DFT results

formula, symmetry, case, theory, remark, result, expt.
Te2W, -, atomically thin sheet, DFT (PBE), -, mean distance to the closest neighbouring atom 2.736 Å; geometric thickness (center to center of the outermost atoms) 3.626 Å; a-axis length 3.548 Å; average distance from the W site to its 6 nearest neighbors 2.736 Å, -
Ti3MoCN, Imm2, +1.5% uniaxial strain along [010], DFT (PBEsol), -, atomic volume 12.6 Å³/atom, -
orthorhombic Au3Cu3InSn, "Pmm2, #25", -, DFT (PBEsol), -, atomic volume 17.2 Å³/atom, -
AgCuS, Cmcm, -, HSEsol, -, "calculated direct gap Eg,dir 1.065 eV", "AgCuS (room-temperature orthorhombic (beta), Cmc21): band gap 0.9 eV (optical diffuse reflectance)"
hexagonal C2SiZr, "P6_3mc, #186", -1.5% uniaxial strain along [0001], optB88-vdW, -, calculated energy gap 0.92 eV, -
hexagonal TaTi, "P-6m2, #187", -, DFT (PBE), -, a-axis length 2.927 Å; cell length c 4.856 Å; ρ 10.54 g/cm3; mean distance to the closest neighbouring atom 2.927 Å; minimum distance from Ti to any other atom 2.927 Å, -
zinc-blende Si0.5Ge0.5, -, +2.4% biaxial strain in the (110) plane, PET-OMAD-S (machine-learned potential), without LO-TO splitting, ω_max(Γ) 393 1/cm, "Si0.5Ge0.5 (diamond-type random alloy, Fd-3m): highest zone-centre phonon 490 cm⁻¹ (film, 300 K, Raman scattering)"
rhombohedral SSb3ScTe5, "R3m, #160", -, PBE+D3(BJ), -, atomic volume 29.4 Å³/atom, -